Computed values

Within r²SCAN, La₂Sb₃Sr₂ (I2₁3, #199) is found to have a volume of 34.4 Å³/atom.
BaH₆KSc (F4̄3m, #216) was studied in r²SCAN+rVV10, where its volume equals 16.1 Å³/atom.
ScAlCO (R-3m) was studied in r²SCAN+rVV10, where its volume equals 11.6 Å³/atom. In the lab, it shows a volume of 11.55 Å³/atom (293 K, diffraction).
I₁₀NiY₆ (P1̄, #2) was studied in r²SCAN+rVV10, where its volume equals 36.2 Å³/atom. In the lab, it shows a volume of 36.06 Å³/atom (293 K, diffraction).
Within r²SCAN, MoO₁₃V₄ (P1, #1) is found to have a volume of 12.9 Å³/atom.
Within r²SCAN, Ge₆Rh₇Sc₄ (Im3̄m, #229) is found to have a volume of 15.8 Å³/atom.
Within HSE06+D3, BrHg (I4/mmm, #139) is found to have a volume of 29.6 Å³/atom. Experimentally, it has a volume of 30.00 Å³/atom (diffraction).
CuZn4AsTe3 (P63mc) was studied in HSE06+D3, where its volume equals 24.1 Å³/atom.
WZ InP was studied in rev-vdW-DF2, where its volume equals 26.0 Å³/atom. In the lab, InP (F-43m) shows a volume of 25.03 Å³/atom (diffraction).
Within r²SCAN+D4, LiTiN3 (C2/m) is found to have a volume of 9.5 Å³/atom.
Within r²SCAN, CaO₆SnTe (P312, #149) is found to have a volume of 13.4 Å³/atom.
Within r²SCAN, NaBa2Cu3As3 (P-62m) is found to have a volume of 23.9 Å³/atom.
LiScNiSn (F-43m) was studied in r²SCAN+rVV10, where its volume equals 15.4 Å³/atom.
Within r²SCAN, Sc2B (R-3m) is found to have a volume of 17.3 Å³/atom.
Within r²SCAN, BaGe₂Mg₂O₇ (C2/c, #15) (no spin) is found to have a volume of 14.0 Å³/atom.
BrInSSn (Pmn2₁, #31) was studied in optB86b-vdW, where its volume equals 27.9 Å³/atom.
Within r²SCAN, NaGaTi2O2 (P-3m1) is found to have a volume of 12.4 Å³/atom.
Within r²SCAN, Bi₃Br₂NaO₄ (Amm2, #38) is found to have a volume of 19.7 Å³/atom.
BrCl₂InRb₂ (Immm, #71) was studied in optB86b-vdW, where its volume equals 35.6 Å³/atom.
Within r²SCAN, Hf₂SbTi (I4̄, #82) (no spin) is found to have a volume of 21.0 Å³/atom.
AgNbS₂ (R3m, #160) was studied in r²SCAN, where its volume equals 18.3 Å³/atom.
CdI₂O₆ (P3, #143) was studied in r²SCAN, where its volume equals 16.0 Å³/atom. Measurements on CdI2O6 (P212121) find a volume of 15.86 Å³/atom (diffraction).
Within r²SCAN+rVV10, Li₃Si₂Zn₂ (P3m1, #156) is found to have a volume of 17.3 Å³/atom.
Within r²SCAN, AlCa₂H₂Si₃ (P4̄m2, #115) is found to have a volume of 16.6 Å³/atom.
Within r²SCAN, Ca₂P₂Sr (P3̄m1, #164) is found to have a volume of 28.6 Å³/atom.
CsTaO(OH)4 (Imm2) was studied in r²SCAN, where its volume equals 11.4 Å³/atom.
Within r²SCAN+D4, Bi₂BrCl₅ (C2/m, #12) is found to have a volume of 31.1 Å³/atom.
Within r²SCAN, BMn₃P₂Ti₃ (P6̄2m, #189) is found to have a volume of 12.2 Å³/atom.
GeO₄W (Cc, #9) was studied in r²SCAN+D4, where its volume equals 12.9 Å³/atom.
CaF₈Pb₂Ra (I4̄m2, #119) was studied in r²SCAN, where its volume equals 17.3 Å³/atom.
Within r²SCAN+rVV10, AgScS2 (P3m1) (no spin) is found to have a volume of 20.6 Å³/atom.
MgN₆ (C2/m, #12) was studied in r²SCAN+rVV10, where its volume equals 12.6 Å³/atom.